DFT results

Formula	Space group	System	lab value	Method	Remark	Result
ordered Sc0.5Ga0.5N	#123	pressure: 6 GPa	-	PBE	-	volume per atom 10.5 Å³/atom
δ′-Ti2N	I41/amd	-	a = 4.198, c = 8.591 Å (delta', ThSi2 type, 298 K, composition about 38 at.% N); Ti2N (P42/mnm): density 4.91 g/cm³ (X-ray density)	PBEsol	-	unit-cell parameter a 4.106 Å; length of lattice vector c 8.775 Å; volumetric mass density 4.926 g/cc; average nearest-neighbor distance 2.030 Å; distance from nitrogen to the closest atom in its first coordination shell 2.030 Å; d_max from N to its first coordination shell 2.060 Å
Ca2SrPBi	#123	-	-	PBE	-	volumetric mass density 4.150 g/cc; average nearest-neighbor distance 2.953 Å; unit-cell parameter a 4.343 Å; length of lattice vector c 8.650 Å; Ca-site bond length averaged over the 6 nearest neighbours 3.286 Å
rock salt YbS	#225	-	volume 22.87 Å³/atom (diffraction)	SevenNet-0 (machine-learned potential)	-	volume per atom 22.8 Å³/atom
Ti2Mo2C3Si	P63/mmc	-0.8% biaxial strain in the (0001) plane	-	LDA	-	density of electronic states g(E) within roughly 0.4 eV on either side of the Fermi level 0.451 states/eV per atom
GeIn2S2Te2	I-4m2	on the lattice of GeAs2S2Te2	-	r2SCAN	-	density of electronic states g(E) within roughly 0.2 eV on either side of the Fermi level 0.258 states/eV per atom
GaBP2	P-4m2	-	-	optB88-vdW	-	volume per atom 16.3 Å³/atom
ZnGeN2	P3m1	-	ZnGeN2 (Pna21): highest zone-centre phonon 785.9 cm⁻¹ (single crystal, polarized micro-Raman)	PBEsol	without LO-TO splitting	highest optical phonon frequency at Γ 766 1/cm
Y4Al4Ge3Si	Amm2	-	-	PET-MAD-S 1.6 (machine-learned potential)	-	arithmetic mean of the Voigt and Reuss shear moduli 56.61 GPa; E_VRH 137.9 GPa
GeSi4C4Sn	#156	pressure: 2 GPa	-	r²SCAN+rVV10	-	volume per atom 12.9 Å³/atom
CuAl	#221	-	CuAl (η, C2/m): density 5.31 g/cm³	PBEsol	-	volumetric mass density 5.791 g/cc; average nearest-neighbor distance 2.564 Å; unit-cell parameter a 2.961 Å; Cu-site bond length averaged over the 8 nearest neighbours 2.564 Å
Ga5AlP5As	#8	biaxial ε∥ = -0.5%, (001) plane	-	LDA	doubtful	electron effective mass m* 0.25 m_0
MgCdSn2O6	R3	at 6 GPa	-	PBE	-	volume per atom 12.1 Å³/atom
YAlP2	#156	-	-	PBE	-	low-frequency dielectric constant 12.3
La2O2Se	#164	-	-	LDA	-	hole effective mass (harmonic mean over directions) 0.961 m_0
FePdB	#8	-	-	PBE	-	ΔEf -0.07 eV atom⁻¹